DFT results

Q: What does DFT-r2SCAN give for LuFeAlO4 [Cm]?
A: The maximum atom-resolved spin moment is 3.649 Bohr magnetons.

Experiment gives Ni2 O4 Si1 (Pnma) an ordered moment of 2.03 μB (for Ni, 2 K, neutron powder diffraction).
Q: What does vdW-DF-cx give for Ni2 O4 Si1 [Fd-3m]?
A: The maximum atom-resolved spin moment is 1.551 Bohr magnetons.

Task: estimate the DFT-r2SCAN result for Cl6 Ni1 Rb2 Zn1 [P-3m1].
Answer: maximum atom-resolved spin moment 1.594 Bohr magnetons

Task: estimate the DFT-PBE result for the point defect V_O^{0} (site 4 of 4) in Ge1 O8 Ti3 [P2/m] (periodic cell with 48 atoms) (remark: doubtful).
Answer: maximum atom-resolved spin moment 0.202 Bohr magnetons

Task: estimate the DFT-r2SCAN result for N substituting for O in SrCaO2 [R-3m] (1 in 14) (remark: doubtful).
Answer: maximum atom-resolved spin moment 0.556 Bohr magnetons

Task: estimate the HSEsol result for the point defect V_Al^{0} (site 1 of 3) in Al8 Ba1 Sr1 [C2/m] (periodic cell with 30 atoms).
Answer: maximum atom-resolved spin moment 0.063 Bohr magnetons

Q: What does PW91 give for the point defect V_Se^{0} in a sheet of Hf1 S1 Se1 (periodic cell with 36 atoms)?
A: The maximum atom-resolved spin moment is 0.000 Bohr magnetons.

Task: estimate the DFT-PBE result for the (11-20) surface plane of Cr1 Na1 Se2 [R-3m] (film thickness 5.7 Å).
Answer: maximum atom-resolved spin moment 3.172 Bohr magnetons

Q: What does DFT (LDA) give for a sheet of Cl1 Cr1 P1 [P3m1] (layer number N = 1)?
A: The maximum atom-resolved spin moment is 2.308 Bohr magnetons.

Task: estimate the DFT-r2SCAN result for MnRh2O4 [Fd-3m] (remark: not the ground state).
Answer: maximum atom-resolved spin moment 3.967 Bohr magnetons

Q: What does DFT-HSE06 give for TiBiRu2O6 [R3]?
A: The maximum atom-resolved spin moment is 0.701 Bohr magnetons.

Q: What does PBE+D3(BJ) give for a vanadium-on-Sn substitution in Hf1 Se4 Sn1 [P-3m1] (1 in every 4 substituted)?
A: The maximum atom-resolved spin moment is 0.986 Bohr magnetons.

Task: estimate the DFT-r2SCAN result for the point defect Cr_i^{0} in Cr1 F3 [R-3c] (periodic cell with 32 atoms) (remark: doubtful).
Answer: maximum atom-resolved spin moment 3.357 Bohr magnetons

Task: estimate the DFT-PBE result for the point defect P_O (next to 2 Al and 1 Sn) in Al2 Ga2 O8 Sn1 [C2/m] (dopant: P, 6.25%).
Answer: maximum atom-resolved spin moment 0.359 Bohr magnetons

Q: What does DFT-PBE give for Cr2 O4 Zn1 [I41/amd]?
A: The maximum atom-resolved spin moment is 2.744 Bohr magnetons.

Q: What does DFT-r2SCAN give for the (001) surface plane of Fe1 O4 Ta1 [P21/c] (film thickness 7.6 Å) (remark: not the ground state)?
A: The maximum atom-resolved spin moment is 4.143 Bohr magnetons.